DFT results

trigonal Se in P3$_{2}$21, #154 | LDA | volume per atom: 23.1 A^3/atom [observed: volume 27.10 Å³/atom (diffraction)]
β-cristobalite SiO$_{2}$ in I$\bar{4}$2d, #122 | non-SCC DFTB (tight binding) | volume per atom: 14.1 A^3/atom [observed: SiO2 (P3221): volume 12.55 Å³/atom (diffraction)]
HgZn2S2Se in Imm2 | PBEsol | volume per atom: 22.0 A^3/atom
WGe$_{2}$ in I4/mmm, #139 | PBEsol | volume per atom: 14.9 A^3/atom
Li$_{2}$CaTa$_{2}$O$_{7}$ in I4/mmm, #139 | PBEsol | volume per atom: 11.7 A^3/atom
TaNb$_{3}$O$_{8}$ in Pmmm, #47 | r²SCAN | volume per atom: 11.8 A^3/atom
AlBP$_{2}$ in P$\bar{4}$m2, #115 | PBE+D3(BJ) | volume per atom: 15.8 A^3/atom
As$_{2}$Se$_{3}$ in C2/m, #12 | PET-MAD-S 1.6+D3(BJ) (machine-learned potential) | volume per atom: 24.3 A^3/atom [observed: volume 23.13 Å³/atom (diffraction)]
CaNi$_{2}$As$_{2}$ in I4/mmm, #139 | MACE-MPA-0 (machine-learned potential) | volume per atom: 16.6 A^3/atom
Al$_{5}$AsSb$_{4}$ in R3m, #160 | PBEsol | volume per atom: 28.0 A^3/atom
HfZrCl8 in P2 | PET-MAD-S 1.6+D3(BJ) (machine-learned potential) | volume per atom: 27.3 A^3/atom
ScGaAs2 in P3m1 | PBEsol | volume per atom: 25.4 A^3/atom
R8 Ge | PET-OMAD-S (machine-learned potential) | volume per atom: 20.4 A^3/atom [observed: Ge (Fd-3m): volume 22.64 Å³/atom (298 K, diffraction)]
WSBr in F$\bar{4}$3m, #216 | PET-OMat-S (machine-learned potential) | volume per atom: 21.5 A^3/atom
C54-TiSi$_{2}$ | PBEsol | volume per atom: 13.8 A^3/atom [observed: volume 14.14 Å³/atom (diffraction)]
SrAlSn in P63/mmc | PBEsol | volume per atom: 27.7 A^3/atom
delta-HfN | r²SCAN | volume per atom: 11.6 A^3/atom [observed: volume 11.53 Å³/atom (diffraction)]
NbMo$_{2}$WSe$_{8}$ in Pmm2, #25 | rVV10 | volume per atom: 21.7 A^3/atom
NbWHfTiO$_{8}$ in Pm, #6 | LDA | volume per atom: 11.2 A^3/atom
AgPb in Pm$\bar{3}$m, #221 | PBE | volume per atom: 24.6 A^3/atom
Hf4ZrN5 in Immm | PBE | volume per atom: 11.8 A^3/atom
Ge5C in I-4m2 | MACE-MPA-0 (machine-learned potential) | volume per atom: 18.8 A^3/atom
rhombohedral K2Sn2O3 in R-3m | PBE+D3(BJ) | volume per atom: 21.2 A^3/atom [observed: volume 21.28 Å³/atom (diffraction)]
alpha-As | LDA | volume per atom: 20.5 A^3/atom [observed: volume 21.30 Å³/atom (4 K, diffraction)]
HgCdTe2 in Fdd2 | PET-OMat-S (machine-learned potential) | volume per atom: 36.7 A^3/atom
Bi$_{4}$Sb$_{4}$SeS$_{5}$Te$_{6}$ in Pm, #6 | PET-OMAD-S+D3(BJ) (machine-learned potential) | volume per atom: 26.9 A^3/atom
Ir$_{2}$PdNiSi$_{3}$Ge in Pm, #6 | PBEsol | volume per atom: 14.1 A^3/atom
C14 TiFe$_{2}$ | LDA | volume per atom: 11.5 A^3/atom [observed: volume 13.00 Å³/atom (diffraction)]
Mo$_{4}$S$_{5}$Te$_{3}$ in Pm, #6 | PET-MAD-S 1.6+D3(BJ) (machine-learned potential) | volume per atom: 20.7 A^3/atom
Zr3SnC4 in P-43m | PBEsol | volume per atom: 16.1 A^3/atom
SrAg$_{4}$Sb$_{2}$ in R$\bar{3}$m, #166 | r²SCAN | volume per atom: 23.6 A^3/atom [observed: volume 23.19 Å³/atom (295 K, diffraction)]
WC-type VN | LDA | volume per atom: 8.2 A^3/atom [observed: VN (Fm-3m): volume 8.82 Å³/atom (293 K, diffraction)]